Comparing methods with experiment: lattice thermal conductivity at 300 K

rock-salt PbSe (Fm-3m). Measurements give 1.7 W/(m K) (thermal conductivity, cubic, single crystal, 300 K). Calculations give 9.6 W/(m K) with Slack's formula on r²SCAN's elastic constants, 1.9 W/(m K) with Boltzmann equation in PBEsol and 1.951 W/(m K) with DFT-PBEsol.

YAlO3 (Pnma). In the lab it is 11 W/(m K) (thermal conductivity, orthorhombic). Calculations give 11.3 W/(m K) with Boltzmann equation in r²SCAN, 10.95 W/(m K) with Boltzmann equation in the hybrid HSE06, by the Boltzmann equation in HSE06, 11 W/(m K) with DFT-r2SCAN, 10.01 W/(m K) with Boltzmann equation in PET-MAD, on a structure that the potential relaxed and DFT didn't, by the Boltzmann equation in a learned potential, 10.9 W/(m K) with Boltzmann equation in the hybrid HSE06 and 12 W/(m K) with Boltzmann equation in r²SCAN+rVV10.

BaY2O4 (Pnma). In the lab it is 3.9 W/(m K) (thermal conductivity, polycrystal, 88% dense, 298 K, laser flash with Neumann-Kopp heat capacity) and 3.1 W/(m K) (thermal conductivity, orthorhombic, 298 K). Calculations give 4.7 W/(m K) with Slack's formula on r²SCAN's elastic constants, 5.32 W/(m K) with Boltzmann equation in r²SCAN, 5.3 W/(m K) with DFT-r2SCAN and 4.97 W/(m K) with Boltzmann equation in the hybrid HSE06, by the Boltzmann equation in HSE06.

ZnTe (F-43m). Experiment gives 0.18 W/(cm K), or 18 W/(m K) (thermal conductivity, cubic, 300 K) and 13.21 W/(m K) (thermal conductivity, 295 K, photopyroelectric diffusivity and effusivity). Calculations give 28.24 W/(m K) with Boltzmann equation in PET-MAD, on a structure that the potential relaxed and DFT didn't, by the Boltzmann equation in a learned potential.

cubic CdF2. Measurements give 4.4 W/(m K) (thermal conductivity, 300 K, steady-state longitudinal heat flow). Calculations give 3.783 W/(m K) with DFT-PBEsol, 3.474 W/(m K) with PET-OMAD-S (machine-learned potential), 4.46 W/(m K) with Boltzmann equation in r²SCAN, 3.524 W/(m K) with PET-OMat-S+D3(BJ) (machine-learned potential), 4.5 W/(m K) with DFT-r2SCAN, 4.619 W/(m K) with PET-MAD-S 1.6 (machine-learned potential), 4.28 W/(m K) with PET-OMAD-S+D3(BJ) (machine-learned potential) and 5.516 W/(m K) with r²SCAN+D3(BJ).

spinel ZnFe2O4. In the lab it is 6.28 W/(m K) (thermal conductivity, normal spinel, 298 K, approximate value), 0.0406 W/(cm K), or 4.06 W/(m K) (thermal conductivity, ceramic, 293 K, sintered at 1300 C) and 0.04 W/(cm K), or 4 W/(m K) (thermal conductivity, ceramic, 300 K, sintered at 1300 C, longitudinal heat flow). Calculations give 20 W/(m K) with r²SCAN+U.

MgAgAs-type HfNiSn. Experiment gives 6.7 W/(m K) (thermal conductivity, 300 K), 12 W/(m K) (thermal conductivity, 300 K) and 7 W/(m K) (thermal conductivity, half-Heusler, MgAgAs type, 298 K). Calculations give 18.84 W/(m K) with Boltzmann equation in the hybrid HSE06, by the Boltzmann equation in HSE06, 16.33 W/(m K) with PET-OMat-S (machine-learned potential), 19.05 W/(m K) with Boltzmann equation in r²SCAN, 17.8 W/(m K) with PET-MAD-S 1.6 (machine-learned potential), 19 W/(m K) with DFT-r2SCAN, 18.66 W/(m K) with DFT-PBEsol and 14.6 W/(m K) with PET-OMAD-S (machine-learned potential).

half-Heusler TiNiSn. Experiment gives 8 W/(m K) (thermal conductivity, half-Heusler, polycrystal, 298 K, approximate, total, arc melted and annealed, steady state), 7 W/(m K) (thermal conductivity, half-Heusler, 298 K, as cast, total), 9 W/(m K) (thermal conductivity, half-Heusler, polycrystal, 298 K, approximate, total) and 6.9 W/(m K) (thermal conductivity, half-Heusler, 298 K, lattice part, as cast, electronic part subtracted by Wiedemann-Franz). Calculations give 18 W/(m K) with DFT-r2SCAN, 17.01 W/(m K) with DFT-PBEsol, 14.28 W/(m K) with PET-OMat-S (machine-learned potential), 17.69 W/(m K) with Boltzmann equation in r²SCAN, 17.89 W/(m K) with Boltzmann equation in the hybrid HSE06, by the Boltzmann equation in HSE06 and 18.6 W/(m K) with Boltzmann equation in r²SCAN+rVV10.

Cu3Nb2O8 (P-1). Experiment gives 6.1 W/(m K) (thermal conductivity, polycrystal, 95% dense, 295 K, xenon flash). Calculations give 3.6 W/(m K) with DFT-r2SCAN.

ScAuSn (F-43m). In the lab it is 11 W/(m K) (thermal conductivity, polycrystal, 295 K, less the electrons' part, flash diffusivity with Dulong-Petit heat capacity). Calculations give 11.71 W/(m K) with Boltzmann equation in PET-MAD, on a structure that the potential relaxed and DFT didn't, by the Boltzmann equation in a learned potential.

B6P (R-3m). In the lab it is 0.38 W/(cm K), or 38 W/(m K) (thermal conductivity, rhombohedral). Calculations give 200 W/(m K) with DFT-r2SCAN, 136.7 W/(m K) with PET-MAD-S 1.6 (machine-learned potential), 177 W/(m K) with PET-OMat-S (machine-learned potential), 202.4 W/(m K) with Boltzmann equation in r²SCAN, 141.8 W/(m K) with PET-OMAD-S (machine-learned potential), 205.2 W/(m K) with PET-OMat-S+D3(BJ) (machine-learned potential), 221.3 W/(m K) with Boltzmann equation in the hybrid HSE06, by the Boltzmann equation in HSE06 and 195.2 W/(m K) with DFT-PBEsol.

rock-salt ScN. Experiment gives 27.9 W/(m K) (thermal conductivity, cubic). Calculations give 39.35 W/(m K) with Boltzmann equation in r²SCAN and 39 W/(m K) with DFT-r2SCAN.